[PBE] elpasolite-type Rb₂NaAlF₆: formation enthalpy = -3.16 eV atom⁻¹
[PBEsol+DMFT at 600 K with a fixed double counting, paramagnetic] thiospinel Ni₂CoS₄ (Fd3̄m), double counting: fixed, kelvin: 600: band gap of the paramagnetic state from DMFT = 0.0 eV, mass enhancement m*/m from DFT+DMFT = 1.4, DMFT electronic specific heat coefficient per formula unit = 11.1 mJ/(mol K²), maximum persistent local moment μ_loc (one Cartesian component, paramagnetic DMFT) = 0.4 μ_B, highest DMFT-calculated instantaneous local moment along the quantization axis = 1.61 μ_B [experimental value: Ni2CoS4 (spinel, Fd-3m): band gap = 0 eV (metallic, no gap)]
[r2SCAN] rhombohedral BaSiO₃ (R3̄): theoretical density = 4.21 g cm⁻³, energy relative to competing phases = 113 meV per atom, E_coh = 6.17 eV atom⁻¹ [experimental value: BaSiO3 (monoclinic): density = 4.4 g/cm³]
[r2SCAN] Be10Al2C5N2 (R3m): formation enthalpy = -0.53 eV atom⁻¹
[r²SCAN+rVV10] tetragonal Cs₄SnCl₆ (P4/mnc): mean atomic volume = 36.1 Å3/atom
[r2SCAN] orthorhombic NdScO₃ (Cmcm): formation enthalpy = -3.73 eV atom⁻¹
[r²SCAN+U fit to orders] FeV2SbO8 (Cmmm), transition: Néel: T_N^MF (total-energy mapping) = 223 K, Weiss temperature θ from a fit to spin-configuration energies = -55 K, magnon band width W_mag (fit to spin configurations) = 121 meV, spin-wave velocity (total-energy mapping) = 12.7 km s⁻¹
[HSEsol] Ca2SbCl (I41/amd): mean atomic volume = 28.9 Å3/atom
[r2SCAN] monoclinic CuNi₂(HPO₄)₂(OH)₂ (P2₁/c): maximum altermagnetic splitting ΔE_max = 0.08 eV, avg. altermagnetic splitting ΔE_avg = 0.012 eV, stabilization energy of the best altermagnetic state over the best non-altermagnetic state = 1.2 meV per magnetic atom
[r²SCAN+rVV10] trigonal Hf₄B₄Bi₃ (P3m1), NM calculation: theoretical electronic band gap = 0.00 eV
[DD-r²SCANH] orthorhombic Mg₂SiO₄ (Imma): lowest direct band-to-band transition energy minus band gap in DD-r2SCANH = 0.03 eV
[HSE06] Rb3HgClF4 (P4/mmm): theoretical direct band gap = 4.35 eV
[r²SCAN+rVV10] AgBiTe2 (P21/m): incompressibility = 26 GPa
[r²SCAN+U+rVV10] CsMoCl4 (Cmcm): theoretical density = 3.28 g cm⁻³, energy relative to competing phases = 123 meV per atom
[G0W0 from r²SCAN] hexagonal MoSi₂P₄ (P6₃/mmc), gap: G0W0, wavelength: 808, thickness: 500: theoretical G0W0 band gap to which the spectrum is shifted = 1.20 eV
[HSE06+D3] type-a KCuF₃: mean atomic volume = 13.3 Å3/atom [experimental value: volume = 13.48 Å³/atom (diffraction)]
[r2SCAN] hexagonal CaCo₄B (P6/mmm): mean atomic volume = 12.6 Å3/atom
[PBE] hexagonal Lu₂Hf₂BS₃ (P6₃/mmc): incompressibility = 118 GPa
[r2SCAN] orthorhombic Na₂CoO₃ (Ama2): formation enthalpy = -1.39 eV atom⁻¹
[r2SCAN] Ruddlesden-Popper SrLa2Al2O7 (I4/mmm): formation enthalpy = -3.52 eV atom⁻¹
[r2SCAN] half-Heusler ScPdSb: theoretical density = 7.11 g cm⁻³, energy relative to competing phases = -202 meV per atom, E_coh = 4.70 eV atom⁻¹
[PBE] tetragonal K₂Cu₂TiS₄ (P4₂/mcm): theoretical density = 3.13 g cm⁻³, energy relative to competing phases = -69 meV per atom, E_coh = 4.00 eV atom⁻¹
[r2SCAN] orthorhombic AlCrF₆ (Imma): shear modulus = 52 GPa, E = 126 GPa
[PBE] monoclinic LiBaInP₂ (P2/m): mean atomic volume = 25.1 Å3/atom
[r2SCAN] La2TiVO6 (R-3): energy relative to competing phases = 7 meV per atom
[r2SCAN] YMnPd2 (Fm-3m): net magnetic moment μ = 1.14 μB per atom
[r²SCAN+rVV10] YXeBr3 (I4132): formation enthalpy = -1.74 eV atom⁻¹
[r2SCAN] hexagonal Y₃Au₂Al₄ (P6̄2m): theoretical density = 6.74 g cm⁻³, energy relative to competing phases = 73 meV per atom, E_coh = 4.44 eV atom⁻¹, electronic density of states at the Fermi level N(EF) = 0.43 per eV per atom
[r²SCANh] rhombohedral KNO₃ (R3m): net magnetic moment μ = 0.00 μB per atom
[r2SCAN] hexagonal Sc₅Sn₃ (P6₃/mcm): net magnetic moment μ = 0.00 μB per atom
[PBE] trigonal MnAlSi (P3₁12), NM calculation: formation enthalpy = -0.36 eV atom⁻¹
[r2SCAN] rhombohedral Nb₂Ni₃Be₁₂Ga₂ (R3̄m): net magnetic moment μ = 0.00 μB per atom